Calculated properties

SrMgAuAg (space group R3m), (11-20) surface, 7.0 Å film by DFT (PBEsol) (remark: doubtful) → electronic density of states near the Fermi level (within about 0.2 eV) 0.453 states/eV per atom
BaCaPt (space group P4/nmm), (100) surface, 9.4 Å film by optPBE-vdW → electronic density of states near the Fermi level (within about 0.2 eV) 0.508 states/eV per atom
Sr6PdNi (space group P-31c), Ag substituting for Pd, 1 in 4 by r2SCAN meta-GGA → lattice parameter a 7.417 angstrom, lattice parameter c 14.36 angstrom, mean dopant–neighbour distance over the 6 closest atoms 3.169 angstrom, change in average atomic volume 1.100 %
Ni2AuInSb (space group P3m1), Bi substituting for Sb, 1 in 6 by HSE06 hybrid DFT → electronic density of states near the Fermi level (within about 0.4 eV) 0.320 states/eV per atom
LaTiO3 (space group C2/m, monoclinic), (001) surface plane, 11.7 Å thick film by DFT (PBEsol) → ionization potential (IP) 2.62 eV
Ca2SbAt (space group R-3m, rhombohedral), neutral point defect V(At), periodic cell with 28 atoms by DFT-LDA (remark: doubtful: the moment doesn't fit the electron count, so bands are partly filled on this k-mesh) → net spin magnetization integrated over the cell 0.750 μ_B, maximum atom-resolved spin moment 0.123 μ_B
Sr2Sb2O7 (space group Cmcm, orthorhombic) by HSE06 hybrid DFT → theoretical band gap 0.49 eV; vs observed: Sr2Sb2O7 (weberite, Imma): band gap 4.0 eV
Nb3Pd, (010) film, about 9 Å thick ({110} on the underlying cubic axes), with V for the outermost Nb by DFT (PBEsol) → WF 4.28 eV
Ba6ZrS8 (space group Fm-3m), As substituting for S (5-fold site), 1 in 16 by HSE06 hybrid DFT → theoretical max. energy gap near E_F 1.653 eV, theoretical HOMO-LUMO energy gap ΔE_HL 0.000 eV, net spin magnetization integrated over the cell 1 μ_B, maximum atom-resolved spin moment 0.522 μ_B
L12 Ni3Si, point defect Li(Ni), 1/24 substitution by SevenNet-0 (machine-learned potential) → substitutional energy 0.00 eV
HgZn4S3Te2 (space group R3m), (11-20) surface, 8.1 Å film by r2SCAN meta-GGA → ionization potential (IP) 5.78 eV
MoAlN2 (space group P3m1, trigonal), (11-20) surface plane, 9.0 Å thick film by SevenNet-l3i5 (machine-learned potential) → specific surface energy 1.25 J m⁻²
TaNbMo4P6 (space group P-6m2, hexagonal), neutral point defect Mo(Nb), periodic cell with 48 atoms by DFT (PBEsol) → electronic density of states near the Fermi level (within about 0.4 eV) 0.420 states/eV per atom
CaNiAsN (space group P4/nmm), (100) surface, 5.5 Å film by DFT-LDA → electronic density of states near the Fermi level (within about 0.2 eV) 0.391 states/eV per atom
NiGa4Al (space group I4/mcm), Zn substituting for Ga, 1 in 16 by HSE06 hybrid DFT (remark: doubtful: it includes the strain energy of another functional's geometry) → substitutional energy 0.24 eV
LaNiSb (space group P63/mmc, hexagonal), point defect Si(Sb), 1/8 substitution by HSE06 hybrid DFT → electronic density of states near the Fermi level (within about 0.4 eV) 0.249 states/eV per atom
Cs2OsO2F4 (space group I4/mmm, tetragonal), point defect N(O), 1/8 substitution by HSE06 hybrid DFT (remark: doubtful) → theoretical max. energy gap near E_F 2.229 eV
Sc4AgAl3 (space group Pmmm, orthorhombic), neutral point defect V(Al) (site 1 of 2), 32-atom cell, μ_i = μ_i(pure element) by HSE06 hybrid DFT (remark: doubtful: it includes the strain energy of another functional's geometry) → E_form 1.57 eV
CdSn6ZnO8 (space group Pm, monoclinic), neutral point defect V(Sn) (site 2 of 6), periodic cell with 32 atoms by HSE06+D3(BJ) → electronic density of states near the Fermi level (within about 0.4 eV) 0.050 states/eV per atom
KRb2TiCl6 (space group R-3, rhombohedral) by HSE06 hybrid DFT → crystal density 2.514 g/cm^3, average nearest-neighbor distance 2.682 angstrom, lattice parameter a 7.769 angstrom, lattice parameter c 17.84 angstrom, average nearest-neighbor distance around K (CN = 6) 3.068 angstrom, average nearest-neighbor distance around Rb (CN = 6) 3.425 angstrom
Na2Li2SrP2 (space group R-3m), (11-20) surface, 4.4 Å film by r2SCAN meta-GGA → specific surface energy 0.60 J m⁻²
Y3AlSe2, (001) film, around 13 Å in thickness, indices relative to the ordered structure's axes by HSE06 hybrid DFT → electronic density of states near the Fermi level (within about 0.2 eV) 0.145 states/eV per atom
Mg5HfAu6 (space group P-1, triclinic), neutral point defect Hf(Mg) (site 1 of 3), 24-atom cell, μ_i = μ_i(pure element) by DFT (PBEsol) → E_form 0.50 eV
CoPt4Ni3Si4 (space group Pm, monoclinic), neutral point defect V(Pt) (12-fold site), periodic cell with 24 atoms by OFR2 → electronic density of states near the Fermi level (within about 0.4 eV) 0.327 states/eV per atom
Na2ZrGe2SO6 (space group P-1, triclinic), middle impurity pair by vdW-DF2 (remark: doubtful: it includes the strain energy of another functional's geometry) → pair interaction energy E_int (negative values indicate attraction) -0.509 eV
SrO (space group P42/mnm, tetragonal) by AM05 → V/N 22.5 Å³ per atom; vs observed: SrO (Fm-3m): volume 17.19 Å³/atom (298 K, diffraction)
Ta2Te3 (space group C2/m, monoclinic) by DFT (PBEsol) → electronic density of states near the Fermi level (within about 0.2 eV) 0.395 states/eV per atom
CdGeN2, (010) film, thickness ≈ 14 Å, indices referred to the ordered cell, Zn substituted for the outermost Cd by HSE06 hybrid DFT → theoretical minimum direct band gap 2.258 eV
Ti4Al5 (space group I4/mmm, tetragonal) by SevenNet-0 (machine-learned potential) → E_f -0.41 eV/atom
ScAl2 (space group P63/mmc, hexagonal), (10-10) surface plane, 4.6 Å thick film by optB88-vdW → theoretical band gap 0.00 eV; vs observed: bulk ScAl2 (C15 (Cu2Mg type), Fd-3m): band gap 0 eV (a metal, no gap)
Ca8PtIn2 (space group C2/m, monoclinic), (001) surface plane, 20.2 Å thick film by r2SCAN meta-GGA → specific surface energy 0.75 J m⁻²
scheelite-type YVO4 (space group I41/a), H substituting for O, 6.25% H by BEEF-vdW → net spin magnetization integrated over the cell 0.999 μ_B, maximum atom-resolved spin moment 0.880 μ_B